Computed values

formula & space group & system & functional & E_vac − E_CBM [eV] & experimental value \\
\hline
wurtzite GaSb & - & (112̄0) slab, 6.4-Å-thick slab & LDA & 4.71 & GaSb (cubic, F-43m): electron affinity 4.06 eV (300 K) \\
Ga₃As₂Sb & P3m1, No. 156 & (112̄0) slab, 8.2-Å-thick slab & vdW-DF-cx & 4.07 & - \\
Cd₂ZnTe₃ & P3m1, No. 156 & (112̄0) slab, 6.8-Å-thick slab & PBE & 3.76 & - \\
Sn₂Ge₂C & Cm, No. 8 & (010) slab, 3.9-Å-thick slab & PBE & 3.93 & - \\
GeSiO₄ & C222₁, No. 20 & (110) slab, 10.2-Å-thick slab & PBE & 4.51 & - \\
1T-HfS₂ & - & two-dimensional (2D) nanosheet, layer count 3 & optB86b-vdW & 5.38 & - \\
cubic SrF₂ & - & (311) slab, 8.8-Å-thick slab & PBEsol & 0.64 & - \\
zinc-blende CdTe & - & (110) slab, 9.3-Å-thick slab & PBE & 3.95 & CdTe (zinc blende, F-43m): electron affinity 4.28 eV (300 K) \\
LiGe₂N₃ & Cmc2₁, No. 36 & (110) slab, 14.3-Å-thick slab & PBEsol & 3.24 & - \\
zinc-blende InP & F-43m & (110) surface, 8.3 Å film & PBEsol & 3.97 & electron affinity 4.4 eV ((110) face, derived from the photoelectric threshold) \\
ordered chalcopyrite ZnSnP₂ & - & (110) slab, 6.0-Å-thick slab & HSE06@PBE & 4.94 & ZnSnP2 (chalcopyrite, I-42d): electron affinity 4.25 eV \\
InGaAl₂Sb₄ & Cm, No. 8 & (010) slab, 8.8-Å-thick slab & LAK & 3.88 & - \\
In₅N₂P₃ & R3m, No. 160 & (112̄0) slab, 5.8-Å-thick slab & r²SCAN & 4.48 & - \\
Sc₂CSe & P3m1, No. 156 & (112̄0) slab, 3.8-Å-thick slab & PBE & 3.73 & - \\
AlF₃ & - & two-dimensional (2D) nanosheet & PW91 & 2.32 & - \\
InAl₂GaAs₃Sb & Cm, No. 8 & (010) slab, 4.2-Å-thick slab & r²SCAN & 3.58 & - \\